1. rock-salt CrN (Fm-3m): PBE0 volume 8.9 Å³ per atom [experimental value: volume 8.92 Å³/atom (diffraction)]
2. ZB indium(III) phosphide, on the r2SCAN+rVV10 structure: AFQMC (remark: in a supercell of 8 atoms, carried to the infinite crystal by the RPA) volume 25.2 Å³ per atom [experimental value: volume 25.41 Å³/atom (diffraction)]
3. N8Si5Sr2 (#31): PBE volume 12.4 Å³ per atom
4. D024 Pd3Ti: BEEF-vdW volume 15.4 Å³ per atom [experimental value: Pd3Ti (Pm-3m): volume 13.94 Å³/atom (diffraction)]
5. B2 CuSc: B3LYP volume 17.7 Å³ per atom [experimental value: volume 17.26 Å³/atom (diffraction)]
6. diamond cubic silicon (#227): PBE volume 20.5 Å³ per atom [experimental value: volume 20.02 Å³/atom (diffraction)]
7. B2 AgLa: AM05 volume 26.6 Å³ per atom [experimental value: volume 26.58 Å³/atom (diffraction)]
8. rock-salt dysprosium arsenide: r2SCAN+D4 volume 24.2 Å³ per atom [experimental value: volume 24.14 Å³/atom (diffraction)]